First-principles data

cubic Cd3 In1 [Pm-3m] / LDA (remark: without LO-TO splitting) / top optical phonon 127 cm-1
trigonal C1 Si1 Ta1 [P3_212] / PET-OMat-S (machine-learned potential) (remark: without LO-TO splitting) / top optical phonon 508 cm-1
Fe2Pt2PdNi [Cm] / PET-OMat-S (machine-learned potential) (remark: without LO-TO splitting) / top optical phonon 254 cm-1
trigonal Al1 In1 Sb2 [P3m1] / r2SCAN (remark: without LO-TO splitting) / top optical phonon 309 cm-1
L12 NbRu3 [Pm-3m] / PBE (remark: without LO-TO splitting) / top optical phonon 197 cm-1
tetragonal Ge2 S3 Sn1 [P4/mmm] / LDA (remark: without LO-TO splitting) / top optical phonon 251 cm-1
hexagonal close-packed Rh, pressurized to 4.5 GPa / PBEsol (remark: without LO-TO splitting) / top optical phonon 265 cm-1
orthorhombic Ag3 Ni3 Sn2 [Pmm2] / MACE-MPA-0 (machine-learned potential) (remark: without LO-TO splitting) / top optical phonon 187 cm-1
monoclinic Hg3 Mg1 S4 [Pm] / MACE-MPA-0 (machine-learned potential) (remark: without LO-TO splitting) / top optical phonon 302 cm-1
1T-PtSe2 [P-3m1] / PBE+D3(BJ) (remark: without LO-TO splitting) / top optical phonon 217 cm-1
Ge2BiSbTe5 [Cm] / MACE-MPA-0 (machine-learned potential) (remark: without LO-TO splitting) / top optical phonon 157 cm-1
rock salt LuSe [Fm-3m] / PBEsol (remark: without LO-TO splitting) / top optical phonon 192 cm-1
tetragonal Co6 Fe1 Mn1 [P4/mmm] / MACE-MPA-0 (machine-learned potential) (remark: without LO-TO splitting) / top optical phonon 217 cm-1
cubic Er1 Mg1 [Pm-3m] / r2SCAN (remark: doubtful; without LO-TO splitting) / top optical phonon 219 cm-1
trigonal N3 Sc2 Y1 [P-3m1], [0001] axis strained uniaxially by +2% / PW91 (remark: without LO-TO splitting) / top optical phonon 591 cm-1
rhombohedral Hf4 Si5 W1 [R-3m] / MACE-MPA-0 (machine-learned potential) (remark: without LO-TO splitting) / top optical phonon 325 cm-1
monoclinic Ga4 Mg3 N8 Zn3 [C2] / PET-OMat-S (machine-learned potential) (remark: without LO-TO splitting) / top optical phonon 633 cm-1
tetragonal Hg1 Pb4 S5 [I-4m2] / LDA (remark: without LO-TO splitting) / top optical phonon 260 cm-1
Sr2MnTeO6 [C2/m] / PET-OMat-S (machine-learned potential) (remark: without LO-TO splitting) / top optical phonon 663 cm-1
hexagonal K6 Mg1 Te4 [P6_3mc] / PET-MAD-S 1.6 (machine-learned potential) (remark: without LO-TO splitting) / top optical phonon 244 cm-1
B1 BaSe / PBE (remark: without LO-TO splitting) / top optical phonon 99 cm-1; vs measured: highest zone-centre phonon 100 cm⁻¹ (infrared reflection TO mode)
Ga3NPAs [P3m1] / SevenNet-l3i5 (machine-learned potential) (remark: without LO-TO splitting) / top optical phonon 493 cm-1
SiTe2 [Ibam] / rev-vdW-DF2 (remark: without LO-TO splitting) / top optical phonon 386 cm-1
elpasolite Cs2LiLaCl6, pressurized to 1 GPa / PBE (remark: without LO-TO splitting) / top optical phonon 274 cm-1
rhombohedral Cd1 Ga2 Li2 Sn1 [R3m] / MACE-MPA-0 (machine-learned potential) (remark: without LO-TO splitting) / top optical phonon 260 cm-1
trigonal Au3 Na1 Se2 [P-3m1] / PBEsol+D3(BJ) (remark: without LO-TO splitting) / top optical phonon 254 cm-1
rhombohedral Al1 O3 Y1 [R-3] / MACE-MPA-0+D3(BJ) (machine-learned potential) (remark: without LO-TO splitting) / top optical phonon 676 cm-1
alpha-CdSO4 [Pmn2_1], (001) biaxial strain, ε = +1.5% / PBE (remark: without LO-TO splitting) / top optical phonon 1085 cm-1
hexagonal Hg2 S1 Se1 [P6_3mc] / PBE (remark: without LO-TO splitting) / top optical phonon 238 cm-1
cubic Ba1 Bi1 Fe1 Se6 Sr1 [F-43m] / MACE-MPA-0 (machine-learned potential) (remark: without LO-TO splitting) / top optical phonon 166 cm-1
trigonal Al3 As1 Sb2 [P3m1] / PET-MAD-S 1.6+D3(BJ) (machine-learned potential) (remark: without LO-TO splitting) / top optical phonon 361 cm-1
2H-SnS2 [P-3m1], (0001) biaxial strain, ε = +0.5% / vdW-DF-cx (remark: without LO-TO splitting) / top optical phonon 326 cm-1; vs measured: unstrained SnS2 (P-3m1): highest zone-centre phonon 339 cm⁻¹ (single crystal, room-temperature far-infrared reflectivity)